We ran r²SCAN on InAl2GaAs2P2 (Cm) and found that its median energy of optical excitations is 4.682 eV.

We ran PBEsol on antiperovskite Ca3SnO (Pm-3m) (+1.5% biaxial strain in the (110) plane) and found that its energy difference ΔE with respect to the unstrained lattice is 3.886 meV per atom and its average in-plane normal stress (+ tensile, − compressive) is 2.018 GPa.

We ran PBEsol on Mn2Au3 (I4/mmm) (+1% biaxial strain in the (001) plane) and found that its ε_zz (z normal to the (001) plane) is -1.064 %.

We ran r²SCAN on PdIn2 (I4/mcm, no. 140) and found that its bulk elastic modulus is 87 GPa.

When Zr2Pt2Se5Te3 (Pm, no. 6) is calculated with LDA, the electronic density of states near the Fermi level (within about 0.4 eV) is 0.283 states/eV per atom.

We ran PET-OMAD-S (machine-learned potential) on Ta3WO6 (R3, no. 146) and found that its bulk elastic modulus is 255 GPa.

We ran r²SCAN on BaOsGeO6 (P312, no. 149) and found that its D_calc is 6.320 g/cm3, its mean nearest-neighbour distance is 1.998 Å, its a is 5.178 Å and its c lattice constant is 5.615 Å.

When Gd2Rh3Al (R-3m, no. 166) is calculated with PBEsol, the volume per atom is 17.5 Å3/atom.

When CuBiS (P1, no. 1) is calculated with PET-OMat-S (machine-learned potential), the lowest zone-center optical phonon frequency (negative if imaginary) is 32.31 cm-1.

We ran r²SCAN on Zr2HgAl (P4/mmm, no. 123) and found that its Debye temperature from elastic constants is 285.0 K.

When SrScAlSe4 (P4/nbm, no. 125) is calculated with HSE06, the ΔE_f is -1.67 eV per atom.

When AgCu8 (P-31m, no. 162) (uniaxial strain ∥ [1-100]: +1%) is calculated with WC (remark: doubtful: the k-mesh, or the interpolation on it, may be too coarse), the electronic density of states near the Fermi level (within about 0.2 eV) is 0.272 states/eV per atom.

We ran HSE12s on LaIrSbO6 (P312, no. 149) (under biaxial strain of -4.5% in the (0001) plane) and found that its calculated energy gap is 0.00 eV.

When Y3Pt2Ag3 (P-62m, no. 189) is calculated with BEEF-vdW, the electronic density of states near the Fermi level (within about 0.2 eV) is 0.725 states/eV per atom.

We ran LAK on Ru2Ge (P63/mmc) and found that its net magnetic moment μ is 0.52 μB/atom.

We ran r²SCAN on Ba4AsS3 (Pm-3m, no. 221) and found that its D_calc is 4.390 g/cm3, its mean nearest-neighbour distance is 3.242 Å, its a is 6.483 Å and its S-site bond length averaged over the 6 nearest neighbours is 3.242 Å.

When CrRh (Pmma) is calculated with SevenNet-0 (machine-learned potential), the volume per atom is 13.1 Å3/atom.

We ran PBEsol on MnBPb (P2_1/m, no. 11) and found that its volume per atom is 15.4 Å3/atom.

We ran PET-OMat-S (machine-learned potential) on elemental lithium (Li) (I4/mmm, no. 139) (remark: doubtful) and found that its C44 is 11.42 GPa, its VRH Poisson's ratio is 0.304, its polycrystalline longitudinal sound velocity is 6.670 km/s, its transverse acoustic velocity v_T in polycrystalline form is 3.539 km/s and its Debye temperature from elastic constants is 433.1 K. Experimentally, Li (Im-3m) has a longitudinal speed of sound of 6000 m/s, a transverse speed of sound of 2820 m/s (at 12 MHz) and a Debye temperature of 344 K (low-temperature value). Experimentally, Li (phase not stated) has a Poisson's ratio of 0.359 (83 K).

We ran GFN1-xTB (tight binding) on Ga5N4Sb (R3m, no. 160) and found that its volume per atom is 14.9 Å3/atom.

We ran r²SCAN on La3Hg3Sb4 (I-43d, no. 220) and found that its electronic density of states near the Fermi level (within about 0.4 eV) is 0.530 states/eV per atom.

We ran PBEsol on YCuZnGa2 (I4mm, no. 107) and found that its ΔE_f is -0.46 eV per atom.

We ran GW (G₀W₀@r2SCAN) on cadmium monosulfide (CdS) (P3m1, no. 156) (at the lattice parameters of HgS) and found that its calculated smallest direct gap is 2.083 eV. Measurements on unstrained CdS (P63mc) find a band gap of 2.42 eV.

When InGaB2N4 (P3m1, no. 156) is calculated with PBEsol (remark: doubtful), the ε(0) is 14.5.